GW (G0W0@PBE) run on fluorite-type SrCl2 (Fm-3m) finished: calculated smallest valence-to-conduction band gap at the same k-point = 7.958 eV [lab value: band gap = 7.5 eV (Cl K and L2)]
PBE+D3(BJ) run on rhombohedral MoSTe (R3m) finished: a-axis lattice constant = 3.326 Å, lattice parameter c = 19.12 Å, crystal density = 6.950 g cm⁻³, average nearest-neighbor distance ⟨dNN⟩ = 2.516 Å
r2SCAN run on ordered Ta0.75Nb0.25S2, two-dimensional structure, strained +1% along both in-plane axes finished: density of states N(E) averaged over approximately EF ± 0.2 eV = 0.598 states/eV per atom, strain energy = 3.410 meV/atom, average in-plane stress σ2D (+ tensile, − compressive) = 1.652 N/m
LDA run on monoclinic ordered Sn0.5Ge0.5 (C2/m) finished: calculated band gap = 0.00 eV
PET-OMat-S (machine-learned potential) run on Co2PdSi6 (P-3m1) finished: C44 = 55.56 GPa
PBE run on orthorhombic W3GeSi5 (Imm2), [100], [001] shear strain component = +2.25% finished: average nearest-neighbor distance ⟨dNN⟩ = 2.600 Å, shortest Ge–X distance (X in the first shell) = 2.652 Å, longest Ge–neighbour distance in the first coordination sphere = 2.714 Å
PBEsol run on cubic ZnAl2O4 (zinc aluminum oxide) (Fd-3m), same cell size and shape as ZnGa2O4 finished: minimum optical phonon frequency ω_min at the Γ point (imaginary modes negative) = 171.9 cm^-1, average ε∞ = 3.612, directionally averaged long-wavelength refractive index = 1.900, birefringence n∥ − n⊥ relative to the optic axis = 0.000 [lab value: unstrained ZnAl2O4 (spinel, Fd-3m): refractive index = 1.805 (at 589 nm)]
LDA run on rhombohedral ordered Hg3P0.5As1.5 (R-3m), same cell size and shape as Cd6PAs3 finished: DOS at EF = 0.419 states/eV per atom
PBE0@PBE run on tetragonal HfSi5N8 (I-4) finished: calculated band gap = 5.43 eV
PW91 run on orthorhombic Fe-Co-Pt-Ni compound FeCoPtNi (Pmmm), ε_biax = +1.6% in the (001) plane, all other strains zero finished: total magnetic moment per atom = 1.41 μB per atom [lab value: unstrained Fe0.25Co0.25Ni0.25Pt0.25 (alloy, Fm-3m): saturation moment per atom = 1.464 μB (magnetization isotherm at 50 K)]
LDA run on monoclinic CuCr2S4 (copper chromium sulfide) (C2/m) (remark: not the ground state) finished: density of states N(E) averaged over approximately EF ± 0.2 eV = 0.699 states/eV per atom, spin polarisation near the Fermi level = 15.88 %, maximum local spin moment = 0.916 μ_B
rev-vdW-DF2 run on hexagonal MoTe2, -1% isotropic strain within the (0001) plane (remark: without LO-TO splitting) finished: highest optical phonon frequency at Γ = 286 cm^-1 [lab value: unstrained MoTe2 (P63/mmc): highest zone-centre phonon = 290 cm⁻¹ (micro-Raman)]
MACE-MPA-0 (machine-learned potential) run on TaMoCo4 (F-43m) finished: ΔHf = -0.09 eV/atom
PBEsol run on trigonal Ba2CaSi6 (barium calcium silicide) (P-3m1) finished: crystal density = 3.831 g cm⁻³, average nearest-neighbor distance ⟨dNN⟩ = 2.661 Å, a-axis lattice constant = 3.996 Å, lattice parameter c = 15.14 Å, ⟨d⟩ from the Ca site to its 6 NNs = 3.021 Å
PBEsol0 run on In2Ga4ScAlSe12 (P1), -0.75% biaxial strain in the (010) plane (remark: doubtful: it includes the strain energy of another functional's geometry) finished: strain energy = -0.014 meV/atom
r2SCAN run on buetschliite (CaK2C2O6), +1.5% isotropic strain within the (0001) plane finished: a-axis lattice constant = 5.477 Å, lattice parameter c = 17.64 Å, crystal density = 2.590 g cm⁻³, average nearest-neighbor distance ⟨dNN⟩ = 1.672 Å, shortest K–X distance (X in the first shell) = 2.853 Å, longest K–neighbour distance in the first coordination sphere = 2.996 Å [lab value: unstrained CaK2C2O6 (buetschliite, R-3m): density = 2.61 g/cm³; unstrained CaK2C2O6 (bütschliite, R-3m): a = 5.382, c = 18.156 Å]